Computed values

Calculations on monoclinic ordered Zr$_{0.5}$Ti$_{0.5}$SnTe$_4$ in C2/m, #12 with rev-vdW-DF2 yield a volume of 31.1 Å³/atom.
With HSE, we obtain for PdPbF6 in R-3m a volume of 13.7 Å³/atom.
With MACE-MPA-0 (machine-learned potential), we obtain for orthorhombic TaNbWSi$_6$ in Fmm2, #42 a volume of 14.1 Å³/atom.
With r²SCAN, we obtain for ScPt2Zn in P63/mmc a volume of 17.0 Å³/atom.
With DFT-LDA, we obtain for orthorhombic GaO in Immm, #71 a volume of 13.3 Å³/atom.
In the lab, Co (Fm-3m) shows a volume of 11.13 Å³/atom (291 K, diffraction). With MACE-MPA-0 (machine-learned potential), we obtain for Co in Fm-3m a volume of 10.9 Å³/atom.
With GGA-PBEsol, we obtain for orthorhombic LuScNi$_2$Ga$_4$ in Amm2, #38 a volume of 15.5 Å³/atom.
Experiment gives SrSb2O6 (P-31m) a volume of 14.35 Å³/atom (294 K, diffraction). Calculations on monoclinic SrSb$_2$O$_6$ in C2/m, #12 with MS2 yield a volume of 15.1 Å³/atom.